Simulation summary

tetragonal AgIn in P4mm (started as P4mm) was studied in PBEsol+D3(BJ) (remark: doubtful), where its density of states within about 0.2 eV of the Fermi level equals 0.386 states/eV per atom.

tetragonal Y2Co5P2 in P4/mmm (-1.5% biaxial strain in the (001) plane) was studied in DFT-PBEsol, where its lattice constant a equals 3.778 Å, its lattice constant c equals 8.396 Å, its density equals 7.405 g/cm³, its mean distance to the nearest neighbour equals 2.337 Å, its shortest distance from P to its first shell of neighbours equals 2.125 Å and its longest distance from P to its first shell of neighbours equals 2.125 Å.

YRu2Cd3 in P6/mmm was studied in hybrid DFT (HSE06), where its volume equals 19.9 Å³/atom.

Within HSEsol, tetragonal WSi8 in I4/mmm is found to have a calculated band gap of 0.00 eV.

monoclinic InLaAu2Zn2 in C2/m was studied in DFT (r2SCAN), where its density equals 10.26 g/cm³, its mean distance to the nearest neighbour equals 2.780 Å, its lattice constant a equals 7.810 Å, its lattice constant b equals 4.509 Å, its lattice constant c equals 7.156 Å and its β of the conventional cell equals 90.01 °.

Within r2SCAN+SOC, LaRhGa4Si2 in P4/mmm is found to have a formation energy of -0.54 eV/atom.

Within mBEEF, monoclinic CrAs3Se6S2 in C2/m (remark: doubtful: it includes the strain energy of another functional's geometry) is found to have a formation energy of -0.12 eV/atom.

SrRhO6Br in P312 was studied in DFT-PBEsol (remark: doubtful), where its electron effective mass equals 1.94 m_e.

Within DFT (r2SCAN), trigonal BaZn2As2 in P-3m1 (+1% biaxial strain in the (0001) plane) is found to have a volume of 24.5 Å³/atom. In experiments on unstrained BaZn2As2 (Pnma), the volume is 23.19 Å³/atom (diffraction).

triclinic C18H22Al2O4Se2 in P-1 (at 1 GPa) was studied in DD-r2SCANH, where its calculated smallest direct gap equals 6.428 eV.

Within hybrid DFT (HSE06), triclinic Cu2ZnCdGa2S6 in P1 (+2.4% biaxial strain in the (001) plane) is found to have a calculated smallest direct gap of 1.537 eV, a hole mass (harmonic mean over directions) of 0.545 m_e and a mean in-plane stress, positive in tension of 3.287 GPa.

monoclinic CsRb2I3Br6 in C2/m was studied in DFT-PBEsol, where its electron effective mass equals 0.72 m_e.

Within hybrid DFT (HSE06), GeZrO3 in Pm-3m is found to have a density of 5.121 g/cm³, a mean distance to the nearest neighbour of 2.217 Å, a lattice constant a of 4.096 Å and a mean distance from the Zr site to its 6 nearest neighbours of 2.048 Å.

Within DFT (r2SCAN), high-temperature trivanadium pentoxide in C2/c is found to have a volume of 10.2 Å³/atom. In experiments on it, the volume is 10.17 Å³/atom (diffraction).

cubic C4H12Br4FeAs in F-43m (+1.5% shear strain between [001] and [110]) was studied in HSE06+D3, where its largest spin moment on one atom equals 3.949 μB, its energy relative to the unstrained cell equals 0.047 meV/atom and its shear stress equals 0.055 GPa.

orthorhombic silicon disulfide (-1.5% biaxial strain in the (010) plane) was studied in RS-DDH, where its calculated smallest direct gap equals 5.223 eV.

M-gadolinium niobate (+2% biaxial strain in the (001) plane) was studied in DFT-PBEsol, where its volume equals 12.7 Å³/atom.

tetragonal Co2PdSi2 in P4/mbm (+1.2% biaxial strain in the (100) plane) was studied in DFT (r2SCAN), where its density of states within about 0.2 eV of the Fermi level equals 0.527 states/eV per atom, its energy relative to the unstrained cell equals 3.942 meV/atom and its mean in-plane stress, positive in tension equals 4.482 GPa.

Within PBEsol+SOC, trigonal LaMnSbO6 in P312 is found to have a magnetic moment of 0.33 μB/atom.

Fe2Co3PtNi2 in Pmm2 was studied in r2SCAN+rVV10, where its density of states within about 0.2 eV of the Fermi level equals 0.580 states/eV per atom, its spin polarisation near the Fermi level equals -51.12 % and its largest spin moment on one atom equals 3.125 μB.

monoclinic Ag2CuIn9 in C2/m was studied in DFT-PBEsol, where its formation energy equals 0.08 eV/atom.

Within rVV10, trigonal W2VSe4Te2 in P3m1 is found to have a magnetic moment of 0.11 μB/atom.

Within DFT-PBEsol, orthorhombic LaMnAl4 in Pmma is found to have a magnetic moment of 0.26 μB/atom.

LiNbO3-type MgTiO3 in R3c (+2.25% uniaxial strain along [1-100], other dimensions held) was studied in hybrid DFT (HSE06) (remark: doubtful), where its electron effective mass equals 1.80 m_e.